Crystal  Space group  Case  Functional  Remark  Result  experiment
HfSe2  -  sheet  PBEsol  -  formation energy -1.32 eV/atom  -
Zn$_4$GeSiO$_8$  I-4, No. 82  -  rigid-ion Morse (force field)  without LO-TO splitting  highest zone-center phonon frequency 897 cm-1  -
ZrTaTi$_2$Si$_4$  Cmmm, No. 65  -2.25% biaxial strain in the (001) plane, other dimensions held  PBEsol  -  mean distance to the nearest neighbour 2.590 Å; shortest distance from Ta to its first shell of neighbours 2.562 Å; longest distance from Ta to its first shell of neighbours 2.826 Å  -
beta-MnO$_2$  -  -  PBEsol  not the ground state  largest spin moment on one atom 2.667 μB  ordered moment 2.34 μB (rutile, for Mn, neutron scattering)
Ga2TeSe  -  sheet  PET-OMat-S (machine-learned potential)  -  mean in-plane Young's modulus of the sheet 58.79 N/m  -
VS$_2$  -  two-dimensional crystal, on the lattice of TaS2  LDA  -  density of states within about 0.2 eV of the Fermi level 0.793 states/eV per atom; spin polarisation near the Fermi level 5.35 %; largest spin moment on one atom 0.416 μB  -
ideal β-cristobalite GeO$_2$  -  +1% biaxial strain in the (110) plane  rigid-ion Morse (force field)  -  energy relative to the unstrained cell 2.233 meV/atom; mean in-plane stress, positive in tension 1.731 GPa  -
HgCdSTe  P-4m2, No. 115  -  r2SCAN  -  elastic constant C33 57.71 GPa; elastic constant C44 11.94 GPa; Poisson's ratio (Hill average) 0.386; longitudinal speed of sound in a polycrystal 3.146 km/s; transverse speed of sound in a polycrystal 1.358 km/s; elastic Debye temperature 146.5 K  -
PbSO$_4$  Pmn2$_1$, No. 31  on the lattice of CdSO4  PBE  -  mean distance to the nearest neighbour 1.636 Å; mean distance from the Pb site to its 6 nearest neighbours 2.537 Å  -
HfSi3C2Ge2  P3m1  at 16 GPa  PBE  -  change in volume -9.821 %  -
Pd$_2$CrNiO$_4$  P2/m, No. 10  -  PBEsol  -  formation energy -1.07 eV/atom  -
Ca$_2$Cr$_2$O$_5$  Pbam, No. 55  -1% biaxial strain in the (001) plane  r2SCAN  not the ground state  lattice constant a 5.295 Å; lattice constant b 9.930 Å; lattice constant c 3.932 Å; density 4.243 g/cm³; mean distance to the nearest neighbour 2.001 Å; shortest distance from O to its first shell of neighbours 1.863 Å  -